With SCAN, we obtain for orthorhombic RuNiCuAl<sub>3</sub> (Amm2, no. 38) a computed band gap of 0.00 eV.
Calculations on monoclinic WGePbO<sub>6</sub> (P2, no. 3) (same cell size and shape as ZrGePbO<sub>6</sub>) with HSE06@PBE yield a computed band gap of 4.30 eV.
Calculations on In2Ga3Al3N8 (Pm) (-3% biaxial strain in the (001) plane) with HSE06@PBE yield a computed band gap of 2.06 eV.
Calculations on cubic KLaSn<sub>2</sub>O<sub>6</sub> (Fm-3m, no. 225) with WC yield a computed band gap of 0.98 eV.
Calculations on rutile ZnF<sub>2</sub> with HSE06 yield a computed band gap of 5.92 eV. As measured, it has a band gap of 7.0 eV.
Calculations on Y2Al3BN6 (P3m1) (on the lattice of Sc2Al3BN6) with RPBE yield a computed band gap of 1.29 eV.
Calculations on ZnNi2O4 (Imma) (-2.25% uniaxial strain along [100], other dimensions held) with PBE yield a computed band gap of 0.00 eV.
With r2SCAN+rVV10, we obtain for NbW2Mo3 (Cmm2) (-1.5% biaxial strain in the (010) plane) a computed band gap of 0.00 eV.
Calculations on wurtzite CdS (P63mc) (+2.4% biaxial strain in the (11-20) plane, other dimensions held) with HSE06@PBE yield a computed band gap of 1.92 eV. As measured, unstrained CdS (hexagonal, P63mc) has a band gap of 2.42 eV.
Calculations on monoclinic Ga<sub>4</sub>Al<sub>2</sub>PAs<sub>5</sub> (Cm, no. 8) ((100) in-plane biaxial strain of +3%, no out-of-plane cell relaxation) with PBE0@PBE yield a computed band gap of 1.79 eV.
Calculations on rhombohedral Y<sub>2</sub>ScAlN<sub>4</sub> (R3m, no. 160) (R3m configuration, 20% heteroatomic pairs) with rev-vdW-DF2 yield a computed band gap of 0.24 eV.
With GLLB-SC, we obtain for zinc-blende GeC (biaxially strained by -0.75% in the (110) plane) a computed band gap of 2.55 eV.
Calculations on hexagonal InB<sub>3</sub>N<sub>4</sub> (P-6m2, no. 187) with HSE06 yield a computed band gap of 0.00 eV.
With HSE06@PBE, we obtain for Ga2TeSe (P3m1) (P3m1 order with 0% unlike pairs) a computed band gap of 0.92 eV. Experimentally, GaTe0.5Se0.5 (alloy, monoclinic, C2/m) has a band gap of 1.8 eV (nanostructure, photoluminescence).
With vdW-DF-cx, we obtain for Ga2InN3 (P3m1) a computed band gap of 0.40 eV.
With GW (G0W0@PBE), we obtain for InAl3P4 (R3m) (+1.5% biaxial strain in the (10-10) plane) a computed band gap of 1.76 eV.
With LDA, we obtain for Cu2SeI2 (Pmmm) (on the lattice of Cu2SeBr2) a computed band gap of 0.00 eV.
Calculations on wurtzite AlP (P6<sub>3</sub>mc, no. 186) with WC yield a computed band gap of 1.85 eV. In experiments on AlP (phase not stated), the band gap is 2.45 eV (approximate).
Calculations on cubic SrZrO3 (Pm-3m) with GW (G0W0@PBE) yield a computed band gap of 4.94 eV.
With rev-vdW-DF2, we obtain for tetragonal CuO (P4/nmm, no. 129) a computed band gap of 0.00 eV.
Calculations on tetragonal Ba<sub>2</sub>ZrPbO<sub>6</sub> (P4/mmm, no. 123) with PW91 yield a computed band gap of 0.65 eV.
Calculations on trigonal Li<sub>2</sub>SnN<sub>2</sub> (P-3m1, no. 164) (under uniaxial strain of +0.5% in the [0001] direction) with HSE06@PBE yield a computed band gap of 3.09 eV.
With PBE0@PBE, we obtain for monoclinic Na<sub>5</sub>InSe<sub>2</sub>S<sub>2</sub> (P2<sub>1</sub>, no. 4) (under uniaxial strain of -0.5% in the [001] direction) a computed band gap of 3.37 eV.
With PBE+D3(BJ), we obtain for W2SSe3 (P3m1) a computed band gap of 0.81 eV.
With HSEsol, we obtain for tetragonal SrAl<sub>2</sub>HfO<sub>6</sub> (P4/mmm, no. 123) a computed band gap of 3.52 eV.
Calculations on tetragonal VNbC<sub>2</sub> (P4/mmm, no. 123) (same cell size and shape as ZrNbC<sub>2</sub>) with PBE yield a computed band gap of 0.00 eV.
With r2SCAN, we obtain for rutile TiO<sub>2</sub> a computed band gap of 2.19 eV. In the lab, TiO2 (P42/mnm) shows a band gap of 3.0 eV (rutile, bulk).
With PBE, we obtain for trigonal GaInBN<sub>3</sub> (P3m1, no. 156) a computed band gap of 0.76 eV.
Calculations on rock-salt PbTe (Fm-3m) (+0.5% biaxial strain in the (001) plane) with LDA yield a computed band gap of 0.57 eV. Experimentally, unstrained PbTe (rock salt, Fm-3m) has a band gap of 0.19 eV (4 K, earlier experiment).
With HSE06@PBE, we obtain for Sn2GeSi3N8 (Pm) a computed band gap of 3.18 eV.
Calculations on tetragonal BaPbZr<sub>2</sub>O<sub>6</sub> (P4/mmm, no. 123) (under uniaxial strain of -4.5% in the [110] direction) with PW91 yield a computed band gap of 3.06 eV.
With SCAN, we obtain for triclinic Ga<sub>8</sub>SnGeO<sub>16</sub> (P-1, no. 2) (biaxially strained by -2% in the (010) plane) a computed band gap of 2.89 eV.